compound	symmetry	case	observed	theory	remark	result
Zn4ZrN2As2	P4/mmm	-	-	r²SCAN+SOC	doubtful	mean density of states in a window of roughly ±0.2 eV centred on E_F 0.089 states/eV per atom
CuCoNi2	P-6m2	-	-	GGA-PBE	-	mean density of states in a window of roughly ±0.2 eV centred on E_F 1.143 states/eV per atom; average electron speed at the Fermi level 2.908 10⁵ m/s; spin polarization P close to the Fermi level -69.67 %; largest local magnetic moment (spin contribution) 1.744 Bohr magnetons
B2 TiPt	-	-	-	TPSS	-	mean density of states in a window of roughly ±0.2 eV centred on E_F 1.405 states/eV per atom; average electron speed at the Fermi level 3.952 10⁵ m/s
Nb	Im-3m	-	-	DFT-LDA	-	mean density of states in a window of roughly ±0.2 eV centred on E_F 1.534 states/eV per atom; average electron speed at the Fermi level 5.538 10⁵ m/s
PbSnCTe	R3m	-	-	r²SCAN+rVV10	-	mean density of states in a window of roughly ±0.2 eV centred on E_F 0.325 states/eV per atom
AgAu2Bi	F-43m	on the lattice of AgAu2Sn	-	WC	-	mean density of states in a window of roughly ±0.2 eV centred on E_F 0.391 states/eV per atom; average electron speed at the Fermi level 9.991 10⁵ m/s
NbV	Pm-3m	-	-	WC	-	mean density of states in a window of roughly ±0.2 eV centred on E_F 1.787 states/eV per atom; average electron speed at the Fermi level 4.183 10⁵ m/s
ordered ReS1.5Se0.5	P3m1	-	-	vdW-DF-C09	-	mean density of states in a window of roughly ±0.2 eV centred on E_F 0.783 states/eV per atom
Sc2Pd3Al3	P-4m2	+1.5% biaxial strain in the (001) plane	-	GGA-PBEsol	-	mean density of states in a window of roughly ±0.2 eV centred on E_F 0.767 states/eV per atom; strain-induced change in total energy 3.294 meV/atom; direction-averaged in-plane stress σ_ip (positive for tension) 1.987 GPa
ordered Ta0.5Nb0.5Co3	P-6m2	-	-	GGA-PBE	-	mean density of states in a window of roughly ±0.2 eV centred on E_F 0.891 states/eV per atom
NiGe	P213	-	-	GGA-PBEsol	-	mean density of states in a window of roughly ±0.2 eV centred on E_F 0.443 states/eV per atom
Ti3P2S3	P-62m	-	-	GGA-PBE	doubtful	mean density of states in a window of roughly ±0.2 eV centred on E_F 0.294 states/eV per atom
CaGa6	Pm-3m	-	-	WC	-	mean density of states in a window of roughly ±0.2 eV centred on E_F 0.230 states/eV per atom
LaTiO3	P3m1	on the lattice of LaYO3	unstrained LaTiO3 (orthorhombically distorted perovskite, Pnma): ordered moment 0.46 μB (for Ti, neutron scattering)	DFT-LDA	-	mean density of states in a window of roughly ±0.2 eV centred on E_F 0.847 states/eV per atom; spin polarization P close to the Fermi level 72.71 %; largest local magnetic moment (spin contribution) 0.661 Bohr magnetons
CuPt7	Fm-3m	-0.5% uniaxial strain along [110]	-	GGA-PBE	-	mean density of states in a window of roughly ±0.2 eV centred on E_F 1.165 states/eV per atom
rock-salt LaS	Fm-3m	-	-	vdW-DF-cx	-	mean density of states in a window of roughly ±0.2 eV centred on E_F 0.548 states/eV per atom; average electron speed at the Fermi level 7.327 10⁵ m/s
Pt3Pb2TeS	R3m	-	-	GGA-PBE	doubtful	mean density of states in a window of roughly ±0.2 eV centred on E_F 0.274 states/eV per atom
Cs2NbF6	P-3m1	-	-	revTPSS	-	mean density of states in a window of roughly ±0.2 eV centred on E_F 1.141 states/eV per atom
Fe2Co2Pt	R3m	-	-	AM05	-	mean density of states in a window of roughly ±0.2 eV centred on E_F 1.176 states/eV per atom; spin polarization P close to the Fermi level -71.81 %; largest local magnetic moment (spin contribution) 2.763 Bohr magnetons
ordered Hf0.75Ti0.25N	Pm-3m	+2% biaxial strain in the (111) plane	-	TPSS	-	mean density of states in a window of roughly ±0.2 eV centred on E_F 0.380 states/eV per atom
NaScAl4	Pm	-	-	r²SCAN	-	mean density of states in a window of roughly ±0.2 eV centred on E_F 0.450 states/eV per atom
TiTaMo6	P4/mmm	+3% uniaxial strain along [100], other dimensions held	-	GGA-PBE	-	mean density of states in a window of roughly ±0.2 eV centred on E_F 0.606 states/eV per atom; strain-induced change in total energy 13.97 meV/atom; uniaxial normal stress (compression negative) 9.480 GPa
ScIr2	Fd-3m	on the lattice of ScNi2	-	revPBE	-	mean density of states in a window of roughly ±0.2 eV centred on E_F 0.525 states/eV per atom
Co2NiSi3	P-3m1	-	-	GGA-PBE	-	mean density of states in a window of roughly ±0.2 eV centred on E_F 0.477 states/eV per atom
Hf2CTa	Imm2	-	-	GGA-PBEsol	-	mean density of states in a window of roughly ±0.2 eV centred on E_F 0.738 states/eV per atom; average electron speed at the Fermi level 2.925 10⁵ m/s
Co3NiTi2	Amm2	on the lattice of Co3NiIn2	-	GGA-PBE	-	mean density of states in a window of roughly ±0.2 eV centred on E_F 1.180 states/eV per atom; spin polarization P close to the Fermi level -47.57 %; largest local magnetic moment (spin contribution) 1.045 Bohr magnetons
Th2Sn3Bi3	R-3m	-3% uniaxial strain along [0001]	-	GGA-PBEsol	doubtful	mean density of states in a window of roughly ±0.2 eV centred on E_F 0.640 states/eV per atom; strain-induced change in total energy 7.553 meV/atom
YNbSe4	P-4m2	-	-	GGA-PBE	doubtful	mean density of states in a window of roughly ±0.2 eV centred on E_F 0.237 states/eV per atom
Sn2SeCTe5	P3m1	at 2 GPa	-	rev-vdW-DF2	doubtful	mean density of states in a window of roughly ±0.2 eV centred on E_F 0.223 states/eV per atom
Pt2LiIn	P4/mmm	-	-	GGA-PBEsol	-	mean density of states in a window of roughly ±0.2 eV centred on E_F 0.305 states/eV per atom; average electron speed at the Fermi level 8.068 10⁵ m/s; modulus of rigidity (Hill average) 63.86 GPa; VRH Young's modulus 168.1 GPa; elastic stiffness constant C11 214.4 GPa; elastic stiffness constant C12 124.2 GPa
MnCoPd3Pt3	Pmm2	-	-	GGA-PBE	-	mean density of states in a window of roughly ±0.2 eV centred on E_F 1.129 states/eV per atom; spin polarization P close to the Fermi level -33.08 %; largest local magnetic moment (spin contribution) 3.861 Bohr magnetons
TaVSe5	I4mm	at 3 GPa	-	GGA-PBEsol	-	mean density of states in a window of roughly ±0.2 eV centred on E_F 0.650 states/eV per atom; largest local magnetic moment (spin contribution) 0.000 Bohr magnetons